Simulation summary

At the r2SCAN+rVV10 level, ZnSiBi2 (space group P-4m2) shows a K_0 of 49 GPa.

According to r2SCAN+rVV10, the Ba7Nb4MoO20(01-11) surface (space group P3m1) has an E_surf of 0.94 J/m².

At the DFT (r2SCAN) level, the Ba3GaN3(0001) surface (space group P6_3/m) shows an E_surf of 0.43 J/m².

According to Boltzmann transport at a constant relaxation time (r2SCAN's bands fitted to HSE06's, with spin-orbit coupling), La3Au3Sb4 (space group I-43d) (temperature: 900, bands: hse06, doping: 19) has an n-type Seebeck coefficient S (10¹⁹ cm⁻³, 900 K, CRTA) of -393 μV/K, a transport effective mass at an electron density of 10¹⁹ cm⁻³ and 900 K of 0.40 m_e, a N_v*K* for 10¹⁹ electrons/cm³ at T = 900 K of 2.6, a power factor S²σ at optimal electron doping at 900 K for a relaxation time of 10 fs of 44.4 μW/(cm K²), a best-axis power factor S²σ at optimal electron doping at 900 K for a relaxation time of 10 fs of 44.4 μW/(cm K²) and an n-type power factor anisotropy at 900 K (best-axis peak over worst-axis value at the same doping) of 1.0.

At the strained cells' levels (r2SCAN, without spin-orbit coupling) level, Cd3SeS2 (space group Fdd2) shows an electron deformation potential of 4.0 eV.

According to Boltzmann equation in r2SCAN, with P's mass set to 75, SrSn2P2 (space group R-3m) (temperature: 300, mass of: P, mass: 75.0) (remark: without scattering by electrons) has a phonon thermal conductivity along the b axis at T = 300 K from r²SCAN Boltzmann transport calculations with the mass of one atomic species modified of 5.23 W/m·K and a κ_L along c at 300 K (r2SCAN BTE, mass of one atomic species changed) of 2.68 W/m·K.

According to DFT (r2SCAN), Na2UTeO7 (space group Imma) has a K_0 of 84 GPa.

At the r2SCAN+U with the gap of HSE06, with independent particles level, Ag2CuFeO4 (space group P2/m) (gap: HSE06, wavelength: 248, period: 100, width: 30, height: 180) shows a Re(ñ) of the film at 248 nm of 2.73 and a thin-film extinction coefficient (k) at λ = 248 nm of 1.58.

According to Boltzmann equation in r2SCAN+rVV10, with Be's mass set to 65.4, chalcopyrite BeSiAs2 (temperature: 300, mass of: Be, mass: 65.4) has a Tr(κ_ph)/3 at T = 300 K from the phonon Boltzmann equation at the r2SCAN level, with one atomic species assigned a different mass of 46.35 W/m·K, a r2SCAN Boltzmann-transport lattice thermal conductivity κ_l along the best-conducting direction at 300 K after mass substitution on one element of 47.21 W/m·K, a lattice thermal conductivity along the least conductive direction at 300 K (BTE, r2SCAN, one element's atomic mass modified) of 44.64 W/m·K, a r2SCAN-BTE phonon thermal conductivity anisotropy factor (highest/lowest direction) at 300 K after changing the atomic mass of one element of 1.06, an isotopically pure average lattice thermal conductivity at 300 K (r2SCAN, BTE, one element's mass changed) of 46.52 W/m·K and a r²SCAN BTE mode-averaged phonon linewidth normalized by frequency at 300 K with mass substitution on one element of 0.31 %.

According to DFT (r2SCAN), Hf4PdAg (space group P4/mmm) has a V/N of 19.9 A^3/atom.

According to r2SCAN+rVV10, AgBiO2 (space group P21/m) has a net spin moment of 0.00 μB per atom.

At the DFT (r2SCAN) level, the SrPdIn4(150) surface (space group Cmcm) shows an E_surf of 0.74 J/m².

According to the Bethe-Salpeter equation for an X-ray absorption spectrum (on r2SCAN's bands), AgZn2InS4 (space group I-4) has a σ_abs at the first S K-edge XAS peak (BSE) of 0.25 Mb.

At the r2SCANh level, Na2TiTeO6 (space group R3) shows a net spin moment of 0.00 μB per atom.

According to DFT (r2SCAN), Mg3GaN (space group Pm-3m) has a formation energy from the elements of -0.45 eV per atom.

According to DFT (r2SCAN), Sc2Zr2Co2In5 (space group Pbam) has a K_0 of 88 GPa.

At the DFT (r2SCAN) level, TiV5C6 (space group C2/m) shows a K_0 of 311 GPa.

At the hybrid DFT (HSE06) level, Ho2C2Te (space group C2/m) (remark: 4f moments left out) shows a net spin moment of 0.00 μB per atom.

At the hybrid DFT (HSE06) level, Sr3Sc(BO3)3 (space group R-3) shows a calculated band gap of 6.67 eV.

According to hybrid DFT (HSE06), Ga2Te5 (space group C2/m) has a calculated band gap of 0.81 eV. In experiments on Ga2Te5 (I4/m), the smallest direct gap is 1.36 eV (film, optical absorption corrected for scattering).

At the DFT (r2SCAN) level, NaLuTi2O6 (space group Pmn21) shows a V/N of 10.8 A^3/atom.

At the phonons at Γ and the response to a field (r2SCAN+rVV10) level, Cu2BeGeTe4 (space group I-4) shows a static dielectric constant used in AMSET of 15.2 and an effective polar phonon frequency in energy units of 27 meV.

At the DFT (r2SCAN) level, the (110) surface of TlBi2O6 (space group P42/mnm) shows an E_surf of 0.66 J/m².

According to DFT (r2SCAN), Zn(N3)2 (space group C2) has a V/N of 14.1 A^3/atom.

At the DFT (r2SCAN) level, the LaMn2Si2(001) surface (space group I4/mmm) shows a workfunction of 2.23 eV.

According to hybrid DFT (HSE06), AgPtO2 (space group P2/m) has a calculated band gap of 1.58 eV.

At the DFT (r2SCAN) level, the ZnBeO2(100) surface (space group Pna2_1) shows an E_surf of 1.21 J/m².

According to hybrid DFT (HSE06), Cs2Cu2ZrSe4 (space group C222) has a calculated band gap of 2.62 eV.

According to a photodiode's simulation (drift-diffusion, with HSE06's gap and AMSET on r2SCAN's bands), LuYO3 (space group P6_3/mmc) has a product of 3 dB bandwidth and QE of 0.00 GHz and a QE at 266 nm of 0.00 %.

According to HSE06+D3, (NH4)2HgCl4 (space group Cmce) has a calculated band gap of 3.15 eV.

At the DFT (r2SCAN) level, TaNi5Zn2 (space group P4/mmm) shows a G-modulus of 80 GPa and a Young modulus of 211 GPa.

According to DFT (r2SCAN), Y2Ir2In (space group Immm) has a spin polarization of the current (negative for minority spin) of 0.00 %, a minimum plasma frequency over all directions of 2.98 eV, a highest Drude plasma frequency along any direction of 4.57 eV, a ρ_0λ of 15.8 10⁻¹⁶ Ω m², a (ρλ)_min (best transport axis) of 11.3 10⁻¹⁶ Ω m² and a ρλ along the worst axis of 25.1 10⁻¹⁶ Ω m².